First-principles data

compound & space group & system & theory & remark & result & expt. \\
\hline
BaCu$_{2}$GeS$_{4}$ & P3$_{1}$21, No. 152 & - & DFT-PBE & - & volume 22.1 Å³/atom & BaCu2GeS4 (P31): volume = 21.65 Å³/atom (diffraction) \\
Cu2ZnSnS4 & I-4 & - & HSEsol & - & energy of formation -0.61 eV/atom & formation enthalpy = -468 kJ/mol, or -0.606 eV per atom (at 298 K, by reaction calorimetry from simple sulphides) \\
CdCsTe$_{3}$Tm & Cmcm, No. 63 & - & DFT-PBE & - & energy of formation -1.08 eV/atom & - \\
sperrylite (As$_{2}$Pt) & - & at the r2SCAN geometry & mTASK & - & theoretical band gap 0.45 eV & band gap = 0.5 eV (ceramic, thermal gap, approximate, resistivity vs temperature) \\
B$_{6}$P & R$\bar{3}$m, No. 166 & at the r2SCAN geometry & DD-r2SCANH & - & theoretical band gap 3.38 eV & band gap = 3.3 eV (boron carbide type, 300 K, indirect, E perpendicular to c, optical absorption) \\
B$_{2}$CLuNi$_{2}$ & I4/mmm, No. 139 & - & DFT (r2SCAN) & - & isotropic shear modulus 83.9 GPa; isotropic Young's modulus 221 GPa; isotropic Poisson's ratio 0.319; elastic constant C11 305 GPa; elastic constant C12 173 GPa; elastic constant C13 135 GPa & C11 = 293.9 GPa (77 K, ultrasonic phase method), C12 = 163.4 GPa (77 K, ultrasonic phase method) \\
gamma-Ag$_{2}$O$_{4}$W & Fd$\bar{3}$m, No. 227 & - & DFT-PBE & - & theoretical band gap 1.64 eV & band gap = 3.21 eV (powder, diffuse reflectance) \\
antifluorite Li$_{2}$Se & - & - & HSEsol & - & energy of formation -1.40 eV/atom & formation enthalpy = -442.3 kJ/mol (calorimetry) \\
Ag2GeS3 & Cmc21 & - & HSE06+D3 & - & volume 21.5 Å³/atom & volume = 22.06 Å³/atom (diffraction) \\
hexagonal SZn & - & - & MS2 & - & isotropic shear modulus 34.6 GPa; isotropic Young's modulus 90.8 GPa; isotropic Poisson's ratio 0.312; elastic constant C11 129 GPa; elastic constant C12 61.6 GPa; elastic constant C13 47.6 GPa & shear modulus = 33.3 GPa (single crystal), Young's modulus = 87.3 GPa (single crystal), Poisson's ratio = 0.31 (single crystal), C11 = 122 GPa (single crystal, ultrasonic), C12 = 59 GPa (single crystal, ultrasonic), C13 = 50.9 GPa \\
K$_{2}$O$_{9}$Si$_{4}$ wadeite & - & - & vdW-DF2 & - & lattice constant a 6.732 Å; lattice constant c 9.689 Å & a = 6.612, c = 9.51 Å (diffraction) \\
weissbergite (S$_{2}$SbTl) & - & r2SCAN-D4 optimized structure & DFT (r2SCAN) & of the electrons alone, at long wavelengths & refractive index 2.92; birefringence 0.582 & - \\
cooperite (PtS) & - & - & vdW-DF-cx & - & lattice constant a 3.476 Å; lattice constant c 6.118 Å & a = 3.465, c = 6.104 Å (cooperite) \\
wolframite-type MnMoO$_{4}$ & P2/c, No. 13 & - & B3LYP & - & theoretical band gap 3.00 eV & - \\
BiMg2VO6 & Pnma & - & revPBE+D3 & - & volume 13.2 Å³/atom & - \\
alpha-Cs3Sb2Cl9 & P321 & on the r2SCAN+rVV10 structure & PBE0 & - & theoretical band gap 3.56 eV & optical gap = 2.86 eV (single crystal, 295 K, UV-vis absorption edge) \\